| Crystal | Space group | System | Method | Remark | Result | observed |
|---|---|---|---|---|---|---|
| Au₂In | #38 | -1.5% biaxial strain parallel to (001) | PET-MAD-S 1.6 (machine-learned potential) | - | volume 19.7 Å³ per atom | - |
| In₂ClBr | #166 | - | WC | - | shear modulus (Hill average) 5.93 GPa; Young's modulus (Hill average) 16.43 GPa; elastic constant C11 32.85 GPa; elastic constant C12 16.65 GPa; elastic constant C13 22.45 GPa | - |
| cubic zirconia | - | - | DFT (PBE) | - | lowest optical phonon at the zone centre (negative if imaginary) 218.5 cm⁻¹ | - |
| CdHgPCl | #25 | -1.2% biaxial strain parallel to (010) | PBE+D3(BJ) | - | lowest optical phonon at the zone centre (negative if imaginary) 50.25 cm⁻¹ | - |
| InBNAs | #187 | 0.5 GPa | r2SCAN+D3(BJ) | - | lattice constant a 3.461 Å; lattice constant c 7.340 Å; density 4.680 g/cm³; mean distance to the nearest neighbour 1.998 Å; mean distance from the In site to its 3 nearest neighbours 1.998 Å | - |
| tantalum pentoxide (Ta₂O₅) | #59 | - | SevenNet-0 (machine-learned potential) | - | volume 14.2 Å³ per atom | Ta2O5 (Pmmm): volume 12.73 Å³/atom (diffraction) |
| PbSi₂C₃ | #119 | - | DFT-LDA | - | theoretical band gap 1.15 eV | - |
| KRbSn₂O₃ | #166 | - | MACE-MPA-0 (machine-learned potential) | - | energy of formation -1.56 eV per atom | - |
| InAlO3 | P63/mmc | -0.5% biaxial strain in the (0001) plane | DFT (PBEsol) | - | theoretical smallest direct gap 2.640 eV | - |
| GaAlNP | #156 | - | PET-OMat-S (machine-learned potential) | - | bulk modulus 100 GPa | - |
| MnCoPtNi | #47 | +3% biaxial strain parallel to (001) | DFT-LDA | - | density of states within about 0.2 eV of the Fermi level 1.228 states/eV per atom; mean Fermi velocity 2.512 10⁵ m/s; spin polarisation near the Fermi level 28.85 %; largest spin moment on one atom 2.670 μB | - |
| B1 lithium chloride | - | -2% biaxial strain parallel to (001) | DFT (PBEsol) | - | theoretical smallest direct gap 6.452 eV | unstrained LiCl (NaCl structure, Fm-3m): band gap 9.5 eV (approximate value) |
| SrTi2GeO6 | P4/mmm | at 4 GPa | DFT (PBEsol) | - | change in volume -1.984 % | - |
| SnBiBr | #156 | - | optB88-vdW | - | mean Fermi velocity 3.597 10⁵ m/s | - |
| Pb₂ZrGeO₆ | #38 | Amm2 configuration, 50% heteroatomic pairs | LAK | - | mean electron mass 0.42 electron masses | - |
| PtZr | Pm-3m | - | DFT (PBEsol) | - | volume 18.2 Å³ per atom | volume 18.13 Å³/atom (diffraction) |
| MgNi2O3 | P-3m1 | -1% biaxial strain in the (0001) plane | DFT (PBEsol) | - | lowest optical phonon at the zone centre (negative if imaginary) 164.1 cm⁻¹ | - |
| Li₂Ag | #191 | lattice parameters set to Li₂Pt values | DFT (PBE) | - | density of states within about 0.2 eV of the Fermi level 0.331 states/eV per atom; mean Fermi velocity 7.622 10⁵ m/s | - |
| Mn₄CoGe₃ | #162 | - | DFT (PBE) | - | net moment 1.53 μB per atom | - |
| Ba₂SnGeF₁₂ | #12 | - | PET-MAD-S 1.6 (machine-learned potential) | - | lowest optical phonon at the zone centre (negative if imaginary) -59.28 cm⁻¹ | - |
| Zn2Sn3O8 | P63mc | -3% biaxial strain in the (0001) plane | rigid-ion Morse (force field) | - | volume 11.7 Å³ per atom | - |
| Co₇Cu | #12 | under uniaxial strain of +1% in the [001] direction, other dimensions fixed | DFT (PBEsol) | - | density of states within about 0.2 eV of the Fermi level 1.086 states/eV per atom; spin polarisation near the Fermi level -72.00 %; largest spin moment on one atom 1.677 μB; energy relative to the unstrained cell 0.768 meV/atom; uniaxial stress, positive in tension 3.079 GPa | - |
| MoS2 | - | sheet, +4.5% biaxial strain in its plane | revTPSS | - | theoretical band gap 0.88 eV | - |
| GeSiN₂O | #4 | - | DFT (PBEsol) | doubtful | hole mass (harmonic mean over directions) 2.017 m_e | - |